Calculated properties

crystal & symmetry & system & observed & functional & result \\
\hline
InGaZnO$_4$ & R3m & uniaxial strain ε = +1.5% along [1$\bar{1}$00] & InGaZnO4 (R-3m): density = 6.1 g/cm³ (single crystal, epitaxial film, X-ray reflectivity) & DFT-r2SCAN & cell parameter a 3.343 angstrom; lattice constant c 25.65 angstrom; crystal density 6.367 g/cm3; average nearest-neighbor distance 1.981 angstrom; minimum first-shell coordination distance d$_{min}$ of O 1.918 angstrom; longest O bond length in the first coordination shell 2.209 angstrom \\
Ag$_8$CuNi & Cmmm & under biaxial strain of -3% in the (001) plane & - & DFT-r2SCAN & cell parameter a 3.926 angstrom; cell length b 18.99 angstrom; lattice constant c 4.190 angstrom; crystal density 10.48 g/cm3; average nearest-neighbor distance 2.686 angstrom; minimum first-shell coordination distance d$_{min}$ of Cu 2.591 angstrom \\
Sn2Ge3SeTe4 & Imm2 & - & - & DFT-r2SCAN & cell parameter a 4.218 angstrom; cell length b 6.093 angstrom; lattice constant c 22.70 angstrom; crystal density 5.947 g/cm3; average nearest-neighbor distance 2.842 angstrom \\
WPd$_3$ & I4/mmm & 5 GPa & - & DFT-r2SCAN & cell parameter a 3.824 angstrom; lattice constant c 7.925 angstrom; crystal density 14.42 g/cm3; average nearest-neighbor distance 2.704 angstrom; minimum first-shell coordination distance d$_{min}$ of W 2.704 angstrom; longest W bond length in the first coordination shell 2.753 angstrom \\
CdZn$_2$S$_2$Se & I$\bar{4}$m2 & 3 GPa & - & DFT-r2SCAN & cell parameter a 3.917 angstrom; lattice constant c 16.88 angstrom; crystal density 4.954 g/cm3; average nearest-neighbor distance 2.369 angstrom; minimum first-shell coordination distance d$_{min}$ of Se 2.412 angstrom; longest Se bond length in the first coordination shell 2.412 angstrom \\
NaYAs$_2$O$_7$ & C2 & uniaxial strain ε = -1% along [100] & - & DFT-r2SCAN & cell parameter a 7.051 angstrom; cell length b 9.185 angstrom; lattice constant c 4.984 angstrom; crystal density 3.935 g/cm3; average nearest-neighbor distance 1.785 angstrom; strain averaged over the two transverse directions 0.265 % \\
CaCu$_4$As$_2$ & R$\bar{3}$m & - & - & DFT-r2SCAN & cell parameter a 4.119 angstrom; lattice constant c 22.66 angstrom; crystal density 6.645 g/cm3; average nearest-neighbor distance 2.517 angstrom; minimum first-shell coordination distance d$_{min}$ of Cu 2.434 angstrom; longest Cu bond length in the first coordination shell 3.036 angstrom \\
ordered In$_{0.5}$Al$_{0.5}$N & P3m1 & uniaxial strain ε = +1% along [0001] & - & DFT-PBEsol & cell parameter a 3.299 angstrom; lattice constant c 5.503 angstrom; crystal density 5.436 g/cm3; average nearest-neighbor distance 1.958 angstrom; minimum first-shell coordination distance d$_{min}$ of Al 1.874 angstrom; longest Al bond length in the first coordination shell 1.985 angstrom \\
Si$_2$S & Cmcm & 2 GPa & - & r²SCAN+rVV10 & cell parameter a 3.857 angstrom; cell length b 18.22 angstrom; lattice constant c 3.454 angstrom; crystal density 2.415 g/cm3; average nearest-neighbor distance 2.208 angstrom; average S-site bond length (2 nearest neighbors) 2.175 angstrom \\
half-Heusler ScPtSb & F-43m & - & a = 6.312 Å (powder) & DFT-r2SCAN & cell parameter a 6.357 angstrom; crystal density 9.356 g/cm3; average nearest-neighbor distance 2.753 angstrom; mean interatomic distance between antimony and its 4 nearest neighbouring atoms 2.753 angstrom \\
LaFAt$_2$ & R3m & - & - & r²SCAN+D3(BJ) & cell parameter a 4.318 angstrom; lattice constant c 24.54 angstrom; crystal density 7.265 g/cm3; average nearest-neighbor distance 2.954 angstrom; mean interatomic distance between lanthanum and its 3 nearest neighbouring atoms 2.493 angstrom \\
ScInGaN$_3$ & P3m1 & - & - & DFT-r2SCAN & cell parameter a 3.177 angstrom; lattice constant c 7.679 angstrom; crystal density 6.715 g/cm3; average nearest-neighbor distance 2.215 angstrom; minimum first-shell coordination distance d$_{min}$ of Ga 2.174 angstrom; longest Ga bond length in the first coordination shell 2.181 angstrom \\
Ta$_2$CoRu$_5$ & I4/mmm & 1.5 GPa & - & DFT-r2SCAN & cell parameter a 5.419 angstrom; lattice constant c 7.644 angstrom; crystal density 13.71 g/cm3; average nearest-neighbor distance 2.706 angstrom; minimum first-shell coordination distance d$_{min}$ of Ru 2.706 angstrom; longest Ru bond length in the first coordination shell 2.709 angstrom \\
Ta4W & R-3m & - & - & DFT-r2SCAN & cell parameter a 4.625 angstrom; lattice constant c 14.21 angstrom; crystal density 17.18 g/cm3; average nearest-neighbor distance 2.790 angstrom; minimum first-shell coordination distance d$_{min}$ of Ta 2.770 angstrom; longest Ta bond length in the first coordination shell 3.255 angstrom \\
3C-SiC & F-43m & - & a = 4.358 Å (β), density = 3.21 g/cm³ (β (3C), 293 K) & DFT-r2SCAN & cell parameter a 4.356 angstrom; crystal density 3.221 g/cm3; average nearest-neighbor distance 1.886 angstrom; minimum first-shell coordination distance d$_{min}$ of C 1.886 angstrom; longest C bond length in the first coordination shell 1.886 angstrom \\
InN & - & - & a = 3.533, c = 5.692 Å, density = 6.81 g/cm³ (298 K) & DFT-r2SCAN & cell parameter a 3.551 angstrom; lattice constant c 5.728 angstrom; crystal density 6.839 g/cm3; average nearest-neighbor distance 2.164 angstrom; mean interatomic distance between indium and its 4 nearest neighbouring atoms 2.166 angstrom \\